DFT results

| Crystal | Symmetry | System | measured | Functional | Remark | Result |
|---|---|---|---|---|---|---|
| Cd3Be2SSe4 | R3m, rhombohedral | - | - | HSE06 hybrid DFT | - | m_e* 0.18 m₀ |
| AlBNP | P3m1, trigonal | pressure: 5 GPa | - | r²SCAN-L | - | computed energy gap 1.50 eV |
| cubic CeO2 | - | uniaxially strained by +2.4% along [110], zero transverse strain | unstrained CeO2 (cubic fluorite, Fm-3m): smallest direct gap = 3.27 eV (powder, UV-vis absorption) | AM05 | - | computed lowest direct bandgap 1.926 eV |
| MgCuAl | Cmcm | - | - | DFT-LDA | - | density of states within about 0.2 eV of the Fermi energy 0.285 states/eV per atom |
| Si3Sb4 | P63/m | - | - | DFT (PBEsol) | - | average volume per atom 31.4 Å^3/atom |
| Pb2AlNbO6 | Pmm2 | - | - | HSE06 hybrid DFT | - | computed lowest direct bandgap 2.969 eV |
| Ca3BiBrCl2 | P4/mmm, tetragonal | - | - | PET-OMAD-S (machine-learned potential) | without LO-TO splitting | highest-frequency Γ mode without LO–TO splitting 258 cm^-1 |
| CsRbSeF6 | P3m1 | - | - | r2SCAN meta-GGA | - | m_e* 1.78 m₀ |